Simulation summary

Calculations on zincblende InP (at 6 GPa) with PBEsol (remark: without LO-TO splitting) yield a maximum zone-center phonon frequency (no LO-TO splitting) of 326 1/cm. Measurements on InP (zinc blende (B3), F-43m) at ambient pressure find a highest zone-centre phonon of 306.9 cm⁻¹ (confocal micro-Raman). With PBEsol, we obtain for Ga2La [P6/mmm] (remark: without LO-TO splitting) a maximum zone-center phonon frequency (no LO-TO splitting) of 247 1/cm. With PBE, we obtain for CdTi3C [Pm-3m] (remark: without LO-TO splitting) a maximum zone-center phonon frequency (no LO-TO splitting) of 640 1/cm. With PET-MAD-S 1.6 (machine-learned potential), we obtain for B2 ZrRu [Pm-3m] (-1.5% biaxial strain in the (001) plane) (remark: without LO-TO splitting) a maximum zone-center phonon frequency (no LO-TO splitting) of 179 1/cm.